{"formula": "MoTl₄F₇", "sg": "#12", "xc": "r2SCAN+U", "volume [Å³/atom]": 20.6}
{"formula": "LaPuNIBr2", "sg": "C2/m", "xc": "r2SCAN+rVV10", "volume [Å³/atom]": 29.0}
{"formula": "La6CN3F2", "sg": "C2/m", "xc": "r2SCAN", "volume [Å³/atom]": 18.8}
{"formula": "SnF₄", "sg": "#65", "experiment": "SnF4 (I4/mmm): volume = 13.01 Å³/atom (diffraction)", "xc": "r2SCAN+rVV10", "volume [Å³/atom]": 12.6}
{"formula": "RuSr₃N₃", "sg": "#63", "xc": "r2SCAN", "volume [Å³/atom]": 18.4}
{"formula": "Ti5WC6", "sg": "C2/m", "xc": "r2SCAN", "volume [Å³/atom]": 10.1}
{"formula": "RuPuF₆", "sg": "#2", "xc": "r2SCAN", "volume [Å³/atom]": 13.8}
{"formula": "C18H10CuN4O4", "sg": "P-1", "xc": "r2SCAN+rVV10", "volume [Å³/atom]": 9.8}
{"formula": "C₁₁H₁₁BrN₂O₂S", "sg": "#2", "xc": "r2SCAN+rVV10", "volume [Å³/atom]": 10.7}
{"formula": "PuPb₂TlBr₈", "sg": "#10", "xc": "r2SCAN+rVV10", "volume [Å³/atom]": 36.7}
{"formula": "CeS₂Br₂", "sg": "#12", "xc": "r2SCAN+rVV10", "volume [Å³/atom]": 29.9}
{"formula": "SrBaO₂", "sg": "#166", "xc": "r2SCAN", "volume [Å³/atom]": 19.1}
{"formula": "SrCa2LaCo", "sg": "P4/mmm", "xc": "r2SCAN", "volume [Å³/atom]": 36.6}
{"formula": "Pt₁₀Na₃Si₅", "sg": "#155", "xc": "r2SCAN", "volume [Å³/atom]": 16.9}
{"formula": "NiCo₃", "sg": "#44", "xc": "r2SCAN", "volume [Å³/atom]": 10.6}
{"formula": "AuMgNaTe₂", "sg": "#13", "xc": "r2SCAN+rVV10", "volume [Å³/atom]": 28.7}
{"formula": "VKRb₂F₆", "sg": "#12", "experiment": "VKRb2F6 (Fm-3m): volume = 17.36 Å³/atom (diffraction)", "xc": "r2SCAN+U", "volume [Å³/atom]": 17.4}
{"formula": "GaCuNi₁₄", "sg": "#38", "xc": "r2SCAN", "volume [Å³/atom]": 10.7}
{"formula": "Sn₄Te₃Se", "sg": "#65", "xc": "r2SCAN+rVV10", "volume [Å³/atom]": 30.5}
{"formula": "BiPm₂K₃Se₆", "sg": "#12", "xc": "r2SCAN+rVV10", "volume [Å³/atom]": 30.0}
{"formula": "RhCl₄F₆", "sg": "#14", "xc": "r2SCAN+rVV10", "volume [Å³/atom]": 16.7}
{"formula": "InAgBaTe₃", "sg": "#11", "xc": "r2SCAN+rVV10", "volume [Å³/atom]": 32.3}
{"formula": "BiGaZr₆", "sg": "#200", "xc": "r2SCAN", "volume [Å³/atom]": 22.0}
{"formula": "Cu₃Pd₂Ni", "sg": "#2", "xc": "r2SCAN", "volume [Å³/atom]": 12.6}